Task: estimate the PBEsol+DMFT result for Ta5Mn4Ni (P4/mmm) (at p = 16 GPa).
Answer: largest lasting moment of a d shell in the paramagnet 0.155 μB, largest instantaneous moment of a d shell 1.734 μB and mass enhancement of the quasiparticles 1.206

Task: estimate the PBEsol result for MoTeSe (Pmn21).
Answer: volume 20.8 Å³ per atom

Task: estimate the r2SCAN+D3(BJ) result for C2H2N6O4 (P21/c) (at 4.5 GPa).
Answer: lowest optical phonon at the zone centre (negative if imaginary) 48.70 cm⁻¹

Q: What does r2SCAN+D3(BJ) give for C4H4GaI3N2 (P-1)?
A: The lattice constant a is 7.199 Å, the lattice constant b is 9.360 Å, the lattice constant c is 9.433 Å, the density is 3.231 g/cm³ and the mean distance to the nearest neighbour is 1.495 Å.
Experimentally, it has a = 7.149, b = 9.399, c = 9.517 Å (single crystal, 123 K, single-crystal X-ray diffraction, on the paper's own axes).

Task: estimate the PBEsol result for Pt3Cu2 (R-3m) (remark: without LO-TO splitting).
Answer: highest zone-center phonon 260 cm⁻¹

Q: What does MACE-MPA-0 (machine-learned potential) give for NiCu4Al2 (I4mm) (remark: without LO-TO splitting)?
A: The highest zone-center phonon is 332 cm⁻¹.

Task: estimate the r²SCAN result for HfMnAuRh (F-43m) (on the lattice of HfMnIrRh).
Answer: bulk modulus 220 GPa

Task: estimate the PBEsol result for CrTa4ZrB6 (P2/m).
Answer: elastic Debye temperature 542.1 K

Task: estimate the rev-vdW-DF2 result for W3TaS6Te2 (Imm2).
Answer: density of states within about 0.4 eV of the Fermi level 0.317 states/eV per atom

Q: What does r²SCAN give for Rh8Cu (I4/mmm) (using the Co8Cu cell parameters)?
A: The density of states within about 0.2 eV of the Fermi level is 1.085 states/eV per atom.

Q: What does rev-vdW-DF2 give for ZrPt2Se6 (C2/m)?
A: The formation energy is -0.66 eV per atom.

Q: What does PBEsol give for Pb2CoSbO6 (Fm-3m) (remark: doubtful: the cells may be in different spin or electronic states, so their differences needn't come from the stated change)?
A: The magnetic moment is 0.35 μB per atom.

Q: What does SevenNet-0 (machine-learned potential) give for VMnFeGa (P-43m)?
A: The shear modulus (Hill average) is 41.94 GPa, the Young's modulus (Hill average) is 116.9 GPa, the highest zone-centre vibration of the computed cell is 256.2 cm⁻¹, the energy relative to the F-43m order is -25.11 meV/atom, the Poisson's ratio (Hill average) is 0.394 and the longitudinal speed of sound in a polycrystal is 5.447 km/s.

Task: estimate the PBEsol result for Hg2Be3SSe4 (R3m).
Answer: formation energy -0.48 eV per atom

Task: estimate the r²SCAN result for orthorhombic perovskite SrSnO3 (Pnma).
Answer: electron effective mass 0.36 electron masses

Q: What does r²SCAN give for Fe4Co8Al3Si (Pm-3m)?
A: The density of states within about 0.4 eV of the Fermi level is 0.260 states/eV per atom, the spin polarisation near the Fermi level is 43.34 % and the largest spin moment on one atom is 2.957 μB.

Q: What does vdW-DF3-opt2 give for Al3GaO4 (C2)?
A: The calculated band gap is 2.31 eV.

Q: What does vdW-DF3-opt1 give for ZrTeS4 (P2/m)?
A: The volume is 23.3 Å³ per atom.

Q: What does r²SCAN give for Sr2CoH5 (I4mm)?
A: The formation energy is -0.53 eV per atom.

Q: What does PBEsol+DMFT give for Fe3Si2 (R-3m) (biaxially strained by -0.75% in the (0001) plane)?
A: The largest lasting moment of a d shell in the paramagnet is 0.904 μB, the largest instantaneous moment of a d shell is 1.891 μB and the mass enhancement of the quasiparticles is 2.265.

Q: What does r²SCAN give for HgB2GeO6 (R-3) (-2.25% biaxial strain in the (11-20) plane, other dimensions held) (remark: doubtful)?
A: The hole mass (harmonic mean over directions) is 1.709 m_e.

Q: What does vdW-DF2 give for BSeS (P-1)?
A: The bulk modulus is 14 GPa.

Task: estimate the HSE06 result for Ti3HfMn4 (Fmmm) (using the Ti3TaMn4 cell parameters).
Answer: calculated band gap 0.00 eV

Task: estimate the HSE06 result for In2Sn5 (R-3m) (remark: doubtful).
Answer: density of states within about 0.2 eV of the Fermi level 0.611 states/eV per atom

Q: What does evGW0@r2SCAN give for YGaN2 (R-3m)?
A: The calculated smallest direct gap is 2.873 eV.

Task: estimate the HSE06 result for MgSc2SiO6 (P-6m2).
Answer: calculated band gap 3.68 eV

Q: What does GW (G0W0 from HSE06) give for tetragonal CaTiO3 perovskite (+1.5% strain along the [110] axis, no transverse cell relaxation)?
A: The calculated smallest direct gap is 4.299 eV.
In experiments on unstrained CaTiO3 (orthorhombic perovskite, Pnma), the smallest direct gap is 3.5 eV (Gamma-Gamma, approximate).

Task: estimate the r2SCAN+D3(BJ) result for SiNH6F (R3m) (at p = 2 GPa).
Answer: onset of strong absorption (10 per μm) 7.101 eV, reflectance at 589 nm 5.573 %, refractive index at 589 nm 1.618, extinction coefficient at 589 nm 0.000, refractive index at 193 nm 1.958 and extinction coefficient at 193 nm 0.020

Task: estimate the r2SCAN+rVV10 result for Ta5VPtSb (Pmm2).
Answer: magnetic moment 0.26 μB per atom

Task: estimate the LDA result for In3AlN2As2 (Pmm2) (remark: doubtful: it includes the strain energy of another functional's geometry).
Answer: formation energy -0.16 eV per atom

Task: estimate the r²SCAN result for YLu3Cu4C4 (Amm2).
Answer: volume 15.0 Å³ per atom

Q: What does PET-OMAD-S (machine-learned potential) give for CuGa2Te4 (P-42m)?
A: The bulk modulus is 37 GPa.